CaTiO2S (P4/mmm) | B3LYP | calculated lowest direct band-gap energy E_dir 2.574 eV
Li4TiO4 (Cmcm), uniaxial strain ∥ [001]: +1%, transverse dimensions constant | HSE03 | calculated lowest direct band-gap energy E_dir 6.111 eV
CdZn3O4 (Pm) | PBE0@PBE | calculated lowest direct band-gap energy E_dir 2.708 eV; vs measured: CdZn3O4 (alloy, P63mc): band gap = 2.46 eV (film, near-band-edge luminescence)
B5NP2As2 (R3m) | LDA (remark: doubtful: the gap is so narrow that the bands may be crossed or inverted) | calculated lowest direct band-gap energy E_dir 0.021 eV
InAlPSb (Pmm2), uniaxially strained by -2% along [001] | HSE06@PBE | calculated lowest direct band-gap energy E_dir 0.926 eV
LaAgOS (P4/nmm) | MS2 | calculated lowest direct band-gap energy E_dir 1.590 eV
SnCdO2, 2D slab | HSE06@PBE | calculated lowest direct band-gap energy E_dir 3.380 eV
HfZrSn2O8 (Pmmm) | HSE06+D3(BJ) | calculated lowest direct band-gap energy E_dir 3.426 eV
MgGeN2 (P3m1), (0001)-plane biaxial strain: +1%, cell clamped out of plane | HSE06 | calculated lowest direct band-gap energy E_dir 1.310 eV; vs measured: MgGeN2 (Pna21): band gap = 4.28 eV (film, optical transmittance)
HfTiSiGeO8 (Imm2), in the HfSnSiGeO8 lattice | PBE | calculated lowest direct band-gap energy E_dir 1.203 eV
LiBO2 (I-42d), uniaxially strained by -1.5% along [001] | GW (G₀W₀@PBE) | calculated lowest direct band-gap energy E_dir 10.02 eV; vs measured: unstrained LiBO2 (P21/c): optical gap = 7.56 eV (vacuum-UV transmission cutoff)
GaAl7As8 (P-4m2), (001) plane strained biaxially by +2% | PBE | calculated lowest direct band-gap energy E_dir 1.195 eV
Na2HOI (Pnma) | B3LYP | calculated lowest direct band-gap energy E_dir 4.910 eV
K2TaNbO6 (Pmm2) | PBE | calculated lowest direct band-gap energy E_dir 2.118 eV
Pb3TaPO8 (R3m) | HSE06 | calculated lowest direct band-gap energy E_dir 4.064 eV
Rb3K3Ag2O2 (P4mm) | PBE0 | calculated lowest direct band-gap energy E_dir 1.708 eV
CdZnS2 (P-4m2), uniaxially strained by -3% along [100] | GW (G₀W₀@PBE) | calculated lowest direct band-gap energy E_dir 2.107 eV
β-Si3N4 (P6_3/m), under 8 GPa | WC | calculated lowest direct band-gap energy E_dir 4.427 eV; vs measured: Si3N4 (cubic spinel, Fd-3m) at ambient pressure: band gap = 4.8 eV (powder, soft X-ray absorption and emission spectroscopy)
SnSi3O8 (P3), (0001)-plane biaxial strain: +3%, cell clamped out of plane | HSE06@PBE | calculated lowest direct band-gap energy E_dir 5.198 eV
InAlN2 (P3m1), (0001)-plane biaxial strain: +1.5%, cell clamped out of plane | PBE0 | calculated lowest direct band-gap energy E_dir 2.557 eV; vs measured: Al0.5In0.5N (alloy, wurtzite, P63mc): optical gap = 2.56 eV (film, sputtered on sapphire, degenerate n-type 10^20-10^21 cm-3, Burstein-Moss shifted)
Cd4P6ICl (C2) | PW91 | calculated lowest direct band-gap energy E_dir 1.560 eV
ScGe2SbTe5 (P3m1) | PBEsol0 | calculated lowest direct band-gap energy E_dir 1.274 eV
YAl3N4 (Pm-3m), in the ScAl3N4 lattice | r2SCAN | calculated lowest direct band-gap energy E_dir 2.183 eV
Mg2SiO4 (P-3m1) | HSE06@PBE | calculated lowest direct band-gap energy E_dir 6.599 eV; vs measured: Mg2SiO4 (forsterite, Pnma): optical gap = 7.5 eV (single crystal, onset of absorption, possibly excitonic, band gap may be higher, optical transmission)